Simulation summary

formula; symmetry; system; functional; remark; mean atomic volume [Å^3/atom]; lab value
BaCdOSe; No. 186; +1.5% biaxial strain parallel to (0001); r²SCAN+D4; -; 25.5; -
MnFe₂Al₂In; No. 139; -; MACE-MPA-0 (machine-learned potential); doubtful: it relaxed to a cell whose proportions differ from the given one's by over 8%; 14.0; -
Ba₂AlGa₃Te₈; No. 111; -; r2SCAN meta-GGA; -; 35.8; -
ZnHgSTe; No. 25; -; SOGGA; -; 25.9; -
CdWS₄; No. 88; -; vdW-DF2; doubtful: it relaxed to a cell whose proportions differ from the given one's by over 8%; 28.7; -
AGSe (AgGaSe₂); No. 115; -; HISS; -; 24.7; AgGaSe2 (I-42d): volume = 24.42 Å³/atom (diffraction)
HfRuCoSi; No. 216; -; DFT-LDA; -; 13.3; -
TaIr₂Cu; No. 139; -1.6% biaxial strain parallel to (001); OFR2; -; 14.2; -
ScInSb₂Se₆; No. 160; -; DFT-LDA; -; 24.7; -
Na2SnO3; C2/c; -; SevenNet-0 (machine-learned potential); -; 15.3; -
AlScN2; C2/m; -1.5% biaxial strain in the (100) plane; SevenNet-l3i5 (machine-learned potential); -; 9.9; -
LaInF₆; No. 225; -; r2SCAN meta-GGA; -; 21.4; -
Au₂In₂SnSb; No. 160; -; PET-OMat-S (machine-learned potential); -; 25.9; -
FrCs₃Pt₂H₄; No. 38; -; PET-MAD-S 1.6 (machine-learned potential); -; 27.0; -
Zr₃S₂Se₄; No. 146; under 1.5 GPa pressure; vdW-DF3-opt1; -; 22.8; -
FeAl; Imma; -; r2SCAN meta-GGA; -; 12.7; FeAl (Pm-3m): volume = 12.32 Å³/atom (diffraction)
Ba₂CaSiO₅; No. 111; -; DFT (PBEsol); -; 16.4; -
Cd₃SSeTe; No. 44; -; PET-OMat-S (machine-learned potential); -; 30.6; -
YAuGe; No. 186; -; r2SCAN meta-GGA; -; 20.9; volume = 20.52 Å³/atom (diffraction)
Cu3Te2; R32; -; DFT (PBEsol); -; 19.0; -
Li2Ca2BrCl5; P1; -; HSE06 hybrid DFT; -; 24.6; -
FrNa₂AsTe₄; No. 121; -; DFT (PBEsol); -; 38.8; -
MnIr8; I4/mmm; -; HSE06 hybrid DFT; -; 14.0; -
gallium(II) sulfide (GaS); No. 58; uniaxially strained by -1% along [100]; SevenNet-l3i5 (machine-learned potential); -; 23.6; unstrained GaS (P63/mmc): volume = 21.57 Å³/atom (diffraction)